With DFT-r2SCAN, we obtain for Heusler Pd2LiGe (Fm-3m) a density of states within about 0.4 eV of the Fermi energy of 0.441 states/eV per atom.
Calculations on substitutional Lu on the Sr site in NiSr2TeO6 (I4/m) (1 out of 6) with DFT-r2SCAN (remark: not the ground state) yield a calculated largest gap near EF of 1.267 eV and a calculated highest occupied to lowest unoccupied eigenvalue gap of 0.000 eV. In experiments on NiSr2TeO6 (C2/m), the optical gap is 3.97 eV (at room temperature, by diffuse reflectance, on a powder).
Calculations on ordered Sn0.5Ge0.5O2 (Cmmm) with DFT-PBEsol yield a compression modulus of 211 GPa.
With DFT-PBEsol, we obtain for Sc3Ga5BAl3N12 (P31m) a compression modulus of 182 GPa.
With DFT-PBEsol, we obtain for Ni4Pd8PtCo3 (R3m) (remark: doubtful: the cell and its end members may not have kept one structure) an excess enthalpy over a mechanical mixture of R3m CoPd2Ni and R3m PtPd2Ni of 1.968 meV per atom.
Calculations on a slab cut parallel to the (110) plane of Cs2PtBr6 (cesium hexabromoplatinate) (approx. thickness 8 Å, H instead of the outermost Br) with r2SCAN+rVV10 yield an E_vac − E_CBM of 2.90 eV.
With optB88-vdW, we obtain for ordered In0.75Ga0.25Sb (R3m) a density of states within about 0.4 eV of the Fermi energy of 0.075 states/eV per atom.
With LAK, we obtain for the neutral Sr self-interstitial in Pd2SrGe2 (I4/mmm) (25-site supercell, all Δμ = 0 relative to the elemental phases) (remark: doubtful: it includes the strain energy of another functional's geometry) an E_form of 5.20 eV.